We ran PET-OMat-S (machine-learned potential) on Y2Ge3Si2 (C2/m) and found that its modulus of rigidity (Hill average) is 35.61 GPa, its VRH Young's modulus is 91.38 GPa, its isotropic Poisson ratio (VRH) is 0.283, its speed of sound (longitudinal, polycrystalline) is 4.706 km s⁻¹, its isotropic aggregate VS is 2.589 km s⁻¹ and its ΘD (elastic) is 315.6 K.
When Ti2ZrPb3O9 (Pm) (ε_[001] = +1.6%, uniaxial) is calculated with GGA-PBEsol, the volume per atom is 13.3 A^3/atom.
When GaPd6W (P4/mmm) is calculated with LDA, the average DOS within approximately ±0.2 eV of the Fermi level is 0.718 states/eV per atom.
When BiSn2SbTe5 (P1) (P1 ordered phase, 33% dissimilar pairs) is calculated with r²SCAN, the volume per atom is 34.8 A^3/atom.
When Al4Co2Sc3 (P-6) ((0001)-layered antiferromagnetic order) is calculated with r²SCAN, the volume per atom is 16.5 A^3/atom.
When GaBN2 (P-6m2) is calculated with HSE06+D3 (remark: doubtful), the harmonic mean of the directional hole effective masses is 0.525 mₑ.
We ran GGA-PBEsol on Ti7Mn2 (C2/m) and found that its volume per atom is 14.9 A^3/atom.
When Sc2Se3 (scandium(III) selenide) (R-3) is calculated with HSE, the calculated band-gap energy is 1.87 eV. In experiments on Sc2Se3 (Fddd), the band gap is 2.13 eV.
We ran HSE on Ni2B (dinickel boride) (I4/mcm) (ε_[001] = -0.5%, uniaxial) and found that its average DOS within approximately ±0.2 eV of the Fermi level is 0.372 states/eV per atom.
We ran r²SCAN on W2ZrTaC4 (P2/m) and found that its average DOS within approximately ±0.2 eV of the Fermi level is 0.320 states/eV per atom, its modulus of rigidity (Hill average) is 215.6 GPa, its VRH Young's modulus is 531.6 GPa, its isotropic Poisson ratio (VRH) is 0.233, its speed of sound (longitudinal, polycrystalline) is 6.936 km s⁻¹ and its isotropic aggregate VS is 4.091 km s⁻¹.
When C4Br4S3 (P-1) (+1.5% equibiaxial strain in (010), other strain components zero) is calculated with HSE06+D3 (remark: doubtful), the effective mass of electrons is 1.98 mₑ.
We ran HSE on ScCaRaPO6 (F-43m) and found that its effective mass of electrons is 1.16 mₑ.
When Au2SbSe (R-3m) is calculated with PET-MAD-S 1.6 (machine-learned potential), the C44 is 40.66 GPa, the isotropic Poisson ratio (VRH) is 0.408, the speed of sound (longitudinal, polycrystalline) is 3.163 km s⁻¹, the isotropic aggregate VS is 1.244 km s⁻¹ and the ΘD (elastic) is 150.2 K.
When Al2Sc2YN5 (I4/mmm) is calculated with PET-OMat-S (machine-learned potential), the ΔEf is -1.40 eV per atom.
We ran HSE on Ru5MoSi4 (P4/mmm) and found that its K0 is 299 GPa.
When Hf2Br5Cl (Amm2) is calculated with GGA-PBEsol, the average DOS within approximately ±0.2 eV of the Fermi level is 0.341 states/eV per atom.
We ran GGA-PBEsol on Nb3Cr2 (P4/mmm) and found that its ΔEf is 0.06 eV per atom.
We ran GGA-PBEsol on Ni3Co3GeSi5 (Pmm2) and found that its volume per atom is 11.3 A^3/atom.
When AlBSb2 (R3m) (ε_biax = +0.75% in the (10-10) plane) is calculated with BLYP, the average DOS within approximately ±0.2 eV of the Fermi level is 0.027 states/eV per atom.
When N-niobium(V) oxide (ε_biax = -3.6% in the (001) plane) is calculated with PET-OMat-S (machine-learned potential), the volume per atom is 14.0 A^3/atom. Experiment gives unstrained Nb2O5 (C2/c) a volume of 11.91 Å³/atom (diffraction).
We ran PBEsol+DMFT on Ni2Ba3O6 (I4/mmm) (ε_biax = -2.4% in the (100) plane) and found that its largest screened d-shell local moment in the paramagnetic phase is 0.876 μB, its largest instantaneous d-electron local moment is 1.464 μB and its m*/m_band is 2.677.
We ran GGA-PBEsol on Pt3PdSi4 (P-1) (ε_[100] = -1.5%, uniaxial) and found that its average DOS within approximately ±0.4 eV of the Fermi level is 0.247 states/eV per atom, its E(ε) − E(0) is 2.210 meV atom⁻¹ and its applied uniaxial stress (σ > 0 for tension) is -3.103 GPa.
When HfAg3NaTe4 (P-43m) is calculated with SevenNet-l3i5 (machine-learned potential), the modulus of rigidity (Hill average) is 7.38 GPa, the VRH Young's modulus is 20.34 GPa, the C11 is 37.47 GPa, the C12 is 22.91 GPa, the C44 is 7.45 GPa and the isotropic Poisson ratio (VRH) is 0.378.
When Sn3GaPd2Sc3 (P-6) is calculated with vdW-DF-C09, the ΔEf is -0.73 eV per atom.